Computed values

MoHf2O7 (#160) | r2SCAN+rVV10 | volume: 15.5 Å3/atom
zirconium(IV) oxide (#205) | DFT (r2SCAN) | volume: 11.7 Å3/atom; vs experimental value: ZrO2 (P21/c): volume = 11.73 Å³/atom (298 K, diffraction)